DFT results

formula	symmetry	case	theory	remark	result	observed
Mg6S4TeSe	R3	-	PBEsol	-	energy of formation -1.27 eV/atom	-
FeSb (iron monoantimonide)	P63/mmc	spin-restricted	LDA	-	density of states within about 0.4 eV of the Fermi level 1.362 states/eV per atom	-
V9Zr	P-6m2	-	PET-MAD-S 1.6 (machine-learned potential)	-	energy of formation 0.35 eV/atom	-
Hf3Al3C5	P63/mmc	at 5 GPa	vdW-DF-C09	-	theoretical band gap 0.00 eV	-
zincblende gallium(III) nitride	F-43m	-	MS2	-	mean electron mass 0.13 m_e	electron mass 0.15 m_e (zincblende, band edge)
TaN (tantalum mononitride)	P63/mmc	ε_biax = -1.5% in the (11-20) plane, all other strains zero	LDA	-	density of states within about 0.2 eV of the Fermi level 0.166 states/eV per atom; mean Fermi velocity 4.446 10⁵ m/s	-
Hg4ZnTe5	I-4m2	-	PET-OMAD-S (machine-learned potential)	-	elastic constant C44 20.08 GPa	-
L10 TiGa	P4/mmm	+2.4% biaxial strain in the (001) plane, other dimensions held	PBEsol	-	lowest optical phonon at the zone centre (negative if imaginary) 188.1 cm⁻¹	-
InSc2AlN4	P3m1	-	PBE	without LO-TO splitting	top optical phonon 711 cm-1	-
rutile-type silicon dioxide	-	at 3 GPa	PBEsol	-	volume 7.9 Å³/atom	SiO2 (P42/mnm) at ambient pressure: volume 7.77 Å³/atom (300 K, diffraction)
MnFe2Pt	P3m1	-	PBE	doubtful	mean distance to the nearest neighbour 2.541 Å; lattice constant a 2.638 Å; lattice constant c 8.494 Å; mean distance from the Pt site to its 12 nearest neighbours 2.666 Å	-
Ga2AlAs3	Imm2	-2% (001) biaxial strain	PET-OMAD-S+D3(BJ) (machine-learned potential)	-	lowest optical phonon at the zone centre (negative if imaginary) 65.49 cm⁻¹	-